First-principles data

* Cd3TeO5 (P21, #4): PET-MAD, harmonic, on a structure that the potential relaxed and DFT didn't lowest optical phonon at Γ (negative if imaginary) by a learned potential 17 cm⁻¹, highest phonon at Γ without the LO shift by a learned potential 715 cm⁻¹, lowest phonon among the waves that double the cell (negative if imaginary) by a learned potential -44 cm⁻¹, most imaginary phonon (negative, or 0 if there is none) by a learned potential -44 cm⁻¹, top of the phonon spectrum by a learned potential 724 cm⁻¹
* MoSnAu2S6 (P1, #1): r2SCAN+rVV10 formation energy -0.44 eV/atom
* tin(IV) fluoride (SnF4) (I4/mmm, #139): r²SCAN bulk modulus 54 GPa
* Be12Zr (I4/mmm, #139): r²SCAN shear modulus 137 GPa, Young's modulus 303 GPa
* Cu2RuCa3 (P21/m, #11): r²SCAN volume 24.9 Å³/atom
* Ga6PdCr5 (Immm, #71): r²SCAN bulk modulus 102 GPa
* Na2CoP2O7 (P-421m): r2SCAN+U+rVV10 bulk modulus 60 GPa
* VAs (Cmcm), double counting: fixed, kelvin: 300: PBEsol+DMFT at 300 K with a fixed double counting, paramagnetic paramagnet's gap by DMFT 0.0 eV, mass enhancement by DMFT 2.30, electronic heat capacity coefficient γ by DMFT, per formula unit 13.0 mJ/(mol K²), paramagnet's largest lasting local moment along one axis by DMFT 0.60 μB, largest instantaneous local moment along one axis by DMFT 2.07 μB; vs expt.: VAs (Pnma): band gap = 0 eV (metallic, no gap)
* LaSr (P2/c, #13): r²SCAN volume 46.4 Å³/atom
* GaTa3C2 (P63/mmc, #194): r²SCAN net magnetic moment 0.00 μB/atom
* C28H2O2N28S12 (P-1, #2): HSE06+D3 formation energy 0.26 eV/atom
* WNiN2 (P63/mmc, #194): HSE theoretical band gap 0.24 eV